Computed values

SevenNet-0 (machine-learned potential) gives BaSrZrTiO6 (#82) a volume per atom of 13.8 Å3/atom.

r2SCAN gives Si3Ge3N8 (#166) a volume per atom of 9.1 Å3/atom.

Experimentally, LiNbO3 (R-3) has a volume of 11.26 Å³/atom (diffraction). PBE predicts that ilmenite-type LiNbO3 has a volume per atom of 11.4 Å3/atom.

MEAM (force field) predicts that FePd (P63/mmc) has a volume per atom of 13.7 Å3/atom.

PBE predicts that Zn2TeS (#115) has a volume per atom of 24.6 Å3/atom.

PET-OMAD-S (machine-learned potential) predicts that Zn2Cd2S3Se (#8) has a volume per atom of 22.6 Å3/atom.

r2SCAN+D3(BJ)-ATM predicts that L12 Cu3Ag (Pm-3m) has a volume per atom of 12.8 Å3/atom.

r2SCAN gives Sn3Si2GeO12 (#3) a volume per atom of 15.8 Å3/atom.

PBE+U gives BaPbTiSnO6 (#216) a volume per atom of 13.6 Å3/atom.

In the lab, PbI2 (R-3m) shows a volume of 41.84 Å³/atom (diffraction). PBE+D3(BJ) gives 6R-PbI2 a volume per atom of 42.2 Å3/atom.

PBEsol gives ZrTi3O8 (#8) a volume per atom of 12.1 Å3/atom.

MACE-MPA-0 (machine-learned potential) predicts that Hf2BO (#166) has a volume per atom of 13.2 Å3/atom.

When ThAs (Fm-3m) is measured, the volume is 26.62 Å³/atom (diffraction). r2SCAN gives rock salt ThAs a volume per atom of 27.2 Å3/atom.

rev-vdW-DF2 predicts that GeSb2Se2Te2 (#160) has a volume per atom of 28.5 Å3/atom.

rigid-ion Morse (force field) predicts that ZnSnO3 (#72) (remark: doubtful: it relaxed to a cell whose proportions differ from the given one's by over 8%) has a volume per atom of 18.1 Å3/atom.

SevenNet-0 (machine-learned potential) predicts that PtNiSi2 (#31) has a volume per atom of 13.8 Å3/atom.

r2SCAN predicts that ZrV2N3 (#164) has a volume per atom of 9.8 Å3/atom.

PET-OMAD-S+D3(BJ) (machine-learned potential) predicts that In4TeSe2S (#8) has a volume per atom of 28.0 Å3/atom.

r2SCAN gives LaYAl2O6 (#155) a volume per atom of 10.5 Å3/atom.

EAM (force field) predicts that TiAu3 (I4/mmm) (remark: doubtful: it relaxed to a cell whose proportions differ from the given one's by over 8%) has a volume per atom of 17.5 Å3/atom.

rVV10 gives AlB3N4 (#187) a volume per atom of 10.7 Å3/atom.

PBE gives RuCoSi2 (P4/mmm) a volume per atom of 11.7 Å3/atom.

MEAM (force field) predicts that MnFe2 (#164) has a volume per atom of 11.9 Å3/atom.

SevenNet-l3i5 (machine-learned potential) gives AgCuO4 (#74) (remark: doubtful: it relaxed to a cell whose proportions differ from the given one's by over 8%) a volume per atom of 13.9 Å3/atom.

PET-OMAD-S+D3(BJ) (machine-learned potential) gives Cd3SeS2 (#44) a volume per atom of 25.1 Å3/atom.

MACE-MPA-0 (machine-learned potential) predicts that Ga8P5N3 (#139) has a volume per atom of 14.2 Å3/atom.

PET-OMat-S (machine-learned potential) predicts that Cd6SeS2Te3 (#157) has a volume per atom of 31.7 Å3/atom.

r2SCAN+D3(BJ)-ATM gives HfZr2TiO8 (#82) a volume per atom of 11.0 Å3/atom.

PBE+D3(BJ) predicts that TiSn3Se8 (#10) has a volume per atom of 24.4 Å3/atom.

SevenNet-l3i5 (machine-learned potential) gives Hf3Co2Ge3 (#63) a volume per atom of 16.2 Å3/atom.

PET-OMAD-S (machine-learned potential) gives Sn2S3Se (#166) a volume per atom of 23.7 Å3/atom.

Measurements on AlPO4 (P3121) find a volume of 12.89 Å³/atom (diffraction). PBEsol gives AlPO4 (#4) a volume per atom of 15.8 Å3/atom.